compound, space group, system, experimental value, theory, remark, result
Sc₄LiZnGa₂, P4/mmm, -, -, SevenNet-0 (machine-learned potential), -, volume 19 A^3/atom
BaRuAs, P4/nmm, -, -, rVV10, -, lattice parameter a 4.250 angstrom; unit-cell edge length c 9.558 angstrom; density 6.027 g cm⁻³; average distance from each atom to its closest neighbor 2.785 angstrom
YCrPt₆, P4/mmm, -, -, PET-OMat-S (machine-learned potential), -, elastic stiffness coefficient c44 90.46 GPa; Poisson's ratio (Voigt–Reuss–Hill average) 0.319; longitudinal acoustic velocity (polycrystalline average) 4.035 km s⁻¹; isotropic aggregate VS 2.083 km s⁻¹; ΘD (elastic) 274.0 K
Pt₃PdNi₄, P4mm, -, -, LDA, -, heat of formation 0.0 eV/atom
diruthenium trioxide, Cmcm, fixed Fe₂O₃ cell, -, PBEsol+DMFT, -, highest long-lived on-site d-electron moment in the paramagnetic (PM) phase 1.306 μB; instantaneous d-shell moment (maximum over sites) 2.134 μB; quasi-particle mass in units of the bare band mass 2.229
MgCd₄S₃Se₂, R3m, -, -, PBEsol, -, me* 0.11 m₀
TiCo₂B₄, Immm, -, -, PET-OMat-S (machine-learned potential), -, incompressibility 269 GPa
CuAu₂Sb, Pmmm, -, -, r2SCAN-L, -, heat of formation 0.2 eV/atom
Au₃Cu, Pm3̄m, -1% (110) biaxial strain, -, r2SCAN, -, energy relative to the unstrained structure 1.663 meV atom⁻¹; average in-plane stress (tensile positive) -1.555 GPa
In7As5Sb2, R3m, -, -, GFN1-xTB (tight binding), -, volume 30 A^3/atom
In₆NP₄As, P3m1, -, -, GFN1-xTB (tight binding), -, volume 25 A^3/atom
inverse Heusler Mn₂CoGe, F4̄3m, -2.25% (001) biaxial strain, "unstrained Mn2CoGe (F-43m): saturation moment per atom = 0.7475 μB (polycrystal, 5 K, SQUID)", r2SCAN, "doubtful: the run may have ended in a false, metastable or unconverged electronic or spin state", magnetic moment per atom 2.2 μB/atom
Cs₃RhF₆, R3̄, -, -, BLYP, doubtful: it includes the strain energy of another functional's geometry, heat of formation -2.5 eV/atom
TlCrF6, R-3, -, -, PBEsol+DMFT, -, highest long-lived on-site d-electron moment in the paramagnetic (PM) phase 2.926 μB; instantaneous d-shell moment (maximum over sites) 3.018 μB
Ti6AlGa2N3, C2/m, C2/m order with 33% unlike pairs, -, PBEsol, -, calculated bandgap 0.0 eV
TiTa₂Mo₆, P3̄1m, -, -, r2SCAN, -, DOS within ~0.2 eV of EF 0.667 states/eV per atom
V₆PdGa, Pm3̄, fixed Cr₆PdGa cell, -, r2SCAN, -, average distance from each atom to its closest neighbor 2.357 angstrom; average distance from the V site to its 14 nearest neighbors 2.662 angstrom
SrPbTe₂, P4/mmm, fixed CaPbTe₂ cell, -, QSGW, -, calculated bandgap 1.7 eV
K₂PbSnGeSe₄, Cm, -, -, MS2, doubtful: it includes the strain energy of another functional's geometry, heat of formation -0.7 eV/atom
NbIrCoAl, P4₂/mmc, -, -, PET-OMat-S (machine-learned potential), -, elastic stiffness coefficient c44 89.38 GPa; Poisson's ratio (Voigt–Reuss–Hill average) 0.351; longitudinal acoustic velocity (polycrystalline average) 5.113 km s⁻¹; isotropic aggregate VS 2.453 km s⁻¹; ΘD (elastic) 335.9 K
YPt2Si, P63/mmc, -, -, rMS-RPBEl, -, DOS within ~0.2 eV of EF 0.402 states/eV per atom
ScPtCuGa, F-43m, -, -, HSE12s, -, calculated bandgap 0.0 eV
HfVSi4C6, Cm, -, -, MACE-MPA-0 (machine-learned potential), -, heat of formation 0.0 eV/atom
Sc2Pd3ZnSi4, P-4m2, -, -, MACE-MPA-0 (machine-learned potential), -, elastic stiffness coefficient c44 34.74 GPa; Poisson's ratio (Voigt–Reuss–Hill average) 0.384; longitudinal acoustic velocity (polycrystalline average) 5.349 km s⁻¹; isotropic aggregate VS 2.321 km s⁻¹; ΘD (elastic) 307.7 K